According to PBEsol, ZnSnF4 (No. 15) has an ionisation energy of a hydrogen-like donor of 27.0 meV, a hydrogenic donor radius of 11.5 Å and a static permittivity ε_s in the screened Coulomb potential of a point charge of 23.6.

According to r2SCAN+rVV10, CdPd2Te6 (R-3) has an average volume per atom of 26.0 A^3/atom.

According to r2SCANh, Be11PtSe12 (No. 53) has a calculated energy gap of 0.26 eV.

At the LDA level, Zr7N8 (No. 42) shows a B_0 of 241 GPa.

At the r2SCAN+rVV10 level, Cs2Sc3O2N2 (No. 164) shows a B_0 of 17 GPa.

At the HSE06 level, In2GaAs3 (P3m1) shows a calculated energy gap of 0.39 eV.

At the PBEsol level, a (0001) slab of Cu3S2 (No. 166) shows a workfunction of 5.56 eV.

At the r²SCAN level, a (12-32) slab of Ni3CoTe8 (No. 166) (NSP calculation) shows a specific surface energy of 0.45 J m-2.

At the r²SCAN level, Nb3Pb2N (No. 139) (remark: the magnetic order is undecided) shows a largest atomic magnetic moment of 0.17 μB, a saturation magnetisation μ_0M_s of 0.06 T and a spin polarization ratio at the Fermi energy (absolute value) of 24 %.

At the r²SCAN level, Li4SrMg4 (No. 139) shows a formation enthalpy of 0.01 eV atom⁻¹.

At the r2SCAN+rVV10 level, K7Tl3Hg9MoS20 (C2) shows a crystallographic density D_x of 5.24 g/cm3, a formation energy with respect to competing phases of 38 meV atom⁻¹ and a cohesive energy (E_coh) of 2.82 eV atom⁻¹.

At the r2SCAN+rVV10 level, CsLa2AgSe4 (C2/m) shows a shear modulus of 21 GPa and a modulus of elasticity of 53 GPa.

At the PBEsol level, a (0001) slab of Y2C (No. 166) shows a workfunction of 3.81 eV. In experiments on Y2C (R-3m), the work function is 2.9 eV (polycrystal, photoelectron spectroscopy).

According to r2SCAN+rVV10, RbGa3Te4 (No. 10) has a formation enthalpy of -0.60 eV atom⁻¹.

According to r²SCAN, Sr3MgTa2O9 (No. 14) has a formation enthalpy of -3.32 eV atom⁻¹.

According to r²SCAN, a (10-1) slab of SrNdAlGeO6 (No. 15) has a specific surface energy of 1.47 J m-2.